When Ga₄Ti₄Ta₃NbO₂₄ (space group No. 6) is calculated with r2SCAN+rVV10, the net magnetic moment is 0.00 μB/atom. When BaLa$_2$Se$_4$ (space group I$\bar{4}$2d) is calculated with hybrid DFT (HSE06), the net magnetic moment is 0.00 μB/atom. When Cr$_3$TcBe (space group R3m) is calculated with DFT (r2SCAN), the net magnetic moment is 0.00 μB/atom. When V2O(PO4) (space group I41/amd) is calculated with DFT (r2SCAN), the net magnetic moment is 0.62 μB/atom. Experimentally, VP0.5O2.5 (alloy, C2/c) has a saturation moment per atom of 0.0675 μB (2 K, magnetisation). When Sc2Ni2GeTe (space group I-42d) is calculated with DFT (r2SCAN), the net magnetic moment is 0.00 μB/atom. We ran DFT (r2SCAN) on In$_3$SnN$_4$ (space group P$\bar{4}$3m) and found that its net magnetic moment is 0.00 μB/atom. We ran r2SCAN+U on Cs$_4$Li$_3$Fe$_2$Cr$_3$O$_{16}$ (space group P3) and found that its net magnetic moment is 0.04 μB/atom. When ordered PtTe$_{0.5}$Se$_{0.5}$ (space group R3m) is calculated with DFT (r2SCAN), the net magnetic moment is 0.00 μB/atom. We ran hybrid DFT (HSE06) on CaMgCd$_2$Te$_4$ (space group Pmn2$_1$) and found that its net magnetic moment is 0.00 μB/atom. We ran DFT (r2SCAN) on Cs8AlO4 (space group I4/mcm) and found that its net magnetic moment is 0.04 μB/atom. We ran PBE0 on LaZrNbO$_6$ (space group P312) and found that its net magnetic moment is 0.00 μB/atom. We ran DFT (r2SCAN) on Sn$_3$SbO$_8$ (space group Immm) and found that its net magnetic moment is 0.00 μB/atom. When BiThNSe$_2$ (space group P4/nmm) is calculated with hybrid DFT (HSE06), the net magnetic moment is 0.00 μB/atom. When BaPbHf2(BO3)4 (space group P-1) is calculated with DFT (r2SCAN), the net magnetic moment is 0.00 μB/atom. We ran DFT (r2SCAN) on Ba$_3$Mg$_2$Cd$_3$ (space group P6$_3$/mcm) and found that its net magnetic moment is 0.00 μB/atom. When Cu$_2$GeO$_3$ (space group P$\bar{1}$) is calculated with DFT (r2SCAN), the net magnetic moment is 0.00 μB/atom.